First-principles data

Compound & Symmetry & Case & measured & Method & Remark & Result \\
\hline
In2TeS & - & ultrathin sheet & - & DFT (PBEsol) & doubtful & E_vac − E_VBM 5.50 eV \\
YSeH & P-6m2, hexagonal & neutral selenium monovacancy (V_Se), 24-atom supercell, elemental reference states & - & DFT (PBE) & - & E_form 4.00 eV \\
GeBiSbTe4 & R3m, rhombohedral & ultrathin sheet, 1 layer thick & - & hybrid DFT (HSE06) & doubtful & CBM depth below vacuum 4.84 eV \\
Sb2SeTe2 & R3m, rhombohedral & ultrathin sheet, 2-layer stack & bulk Sb2SeTe2 (R-3m): band gap 0.34 eV (296 K, optical transmission) & DFT-LDA & - & theoretical E_g^dir 0.382 eV \\